V (#229) by DFT-PBEsol -> bulk modulus 199 GPa [lab value: bulk modulus 158 GPa]
alpha-Al by DFT-PBE -> bulk modulus 79 GPa [lab value: bulk modulus 75.5 GPa (99.996% purity)]
TiTaCu2 (#225) by EAM (force field) -> bulk modulus 140 GPa
AlBNP (P3m1) by DFT-PBEsol -> bulk modulus 171 GPa
B2 RuAl (#221) by DFT-PBEsol -> bulk modulus 221 GPa [lab value: bulk modulus 208 GPa (polycrystal, experimental column of Table 8)]
PtAg3 (#47) by EAM (force field) -> bulk modulus 135 GPa
half-Heusler TiPdGe by DFT (LDA) -> bulk modulus 162 GPa
SiRuGe (#129) by PET-MAD-S 1.6 (machine-learned potential) -> bulk modulus 140 GPa